Calculated properties

Within r2SCAN+D4, distorted inverse spinel LiCuVO₄ (remark: in its own antiferromagnetic order) is found to have a total magnetic moment per atom of 0.00 Bohr magnetons per atom. In experiments on it, the saturation moment per atom is 0.1643 μB (single crystal, in a saturating field, along c, 1.3 K, pulsed-field magnetisation).
tetragonal WB was studied in rVV10, where its incompressibility equals 338 GPa. Experiment gives it a bulk modulus of 381 GPa (powder, radial X-ray diffraction in a diamond anvil cell to 36 GPa).
Within revPBE+D3, CeRhAs (Pnma) is found to have an a-axis length of 6.954 angstrom, a b-axis length of 4.329 angstrom and a c of 7.417 angstrom. In experiments on it, a = 7.535, b = 4.308, c = 7.365 Å (diffraction, on the paper's own axes).
dwornikite (NiSO₄·H₂O) was studied in DFT-PBEsol, where its Ni spin magnetic moment m_s equals 1.57 Bohr magnetons.